DFT results

Q: What does DFT-r2SCAN give for monoclinic WZrS2Se2 (Pm, No. 6)?
A: The DOS within ~0.4 eV of EF is 0.471 states/eV per atom.

Task: estimate the MACE-MPA-0 (machine-learned potential) result for monoclinic AuBiP2O7 (C2, No. 5).
Answer: atomic volume 14.8 Å3/atom

Task: estimate the DFT-PBE result for rhombohedral ScGaN2 (R-3m, No. 166).
Answer: atomic volume 10.7 Å3/atom

Task: estimate the DFT-PBE result for L21 MnRh2Ge.
Answer: atomic volume 14.0 Å3/atom

Q: What does PET-MAD-S 1.6 (machine-learned potential) give for trigonal Ta2W2MoN5 (P3m1, No. 156) (ε_biax = +1.6% in the (0001) plane)?
A: The atomic volume is 10.6 Å3/atom.

Task: estimate the r²SCAN+D4 result for zinc-blende InAs (F-43m) (remark: doubtful: the gap is so narrow that the bands may be crossed or inverted).
Answer: calculated Eg^dir 0.139 eV
Experiment gives it a band gap of 0.41 eV (12 K, photoluminescence).

Q: What does DFT-PBEsol give for a sheet of PbI2?
A: The mean in-plane stiffness (2D Young's modulus) is 13.66 N/m.

Q: What does DFT-PBE give for GaAlNAs (Pmm2) (+0.75% uniaxial strain along [100])?
A: The atomic volume is 16.6 Å3/atom.

Task: estimate the DFT-PBE result for a sheet of GeInSbTe4.
Answer: nearest-neighbor distance averaged over all atoms 2.967 Å, thickness between the outermost atoms 10.62 Å, lattice constant a 4.285 Å and mean In-site bond distance (CN = 6) 3.042 Å

Task: estimate the PBE+U result for Cs2CoSiO4 (Cmc21).
Answer: atomic volume 19.4 Å3/atom
In the lab, it shows a volume of 18.46 Å³/atom (diffraction).

Task: estimate the DFT-PBEsol result for Zn5S3Te2 (C2).
Answer: lattice constant a 12.57 Å, unit cell dimension b 5.635 Å, cell length c 8.899 Å, ρ_calc 5.042 g/cm³, nearest-neighbor distance averaged over all atoms 2.386 Å and β (conventional cell) 134.9 deg

Task: estimate the DFT-r2SCAN result for NaMg2BO3F2 (R32) (at 5 GPa).
Answer: atomic volume 11.3 Å3/atom